Calculated properties

InNi3F7 in Imma; PBE+U; largest single-site spin moment (m_max): 1.850 μB
rock-salt HfN in Fm-3m; AM05; density of electronic states g(E) within roughly 0.2 eV on either side of the Fermi level: 0.301 states/eV per atom; mean Fermi velocity ⟨vF⟩: 10.97 10⁵ m/s; shear modulus (VRH average): 168.9 GPa; VRH Young's modulus: 424.5 GPa; elastic stiffness coefficient c11: 650.3 GPa; elastic stiffness coefficient c12: 110.6 GPa; vs experiment: shear modulus 141 GPa (isotropic average), Young's modulus 498 GPa (rock salt, orientation average from single-crystal elastic constants), C11 679 GPa (rock salt), C12 119 GPa (rock salt)
A15 vanadium-gallium, ferromagnetic; DFT-r2SCAN; calculated Eg: 0.00 eV; vs experiment: V3Ga (Pm-3n): band gap 0 eV (a metal, no gap)
tetragonal HfTiMoN₃ in No. 107; DFT-PBEsol; length of lattice vector a: 3.070 Å; length of lattice vector c: 13.12 Å; mass per unit volume: 9.779 g/cm3; mean nearest-neighbour (NN) spacing: 2.104 Å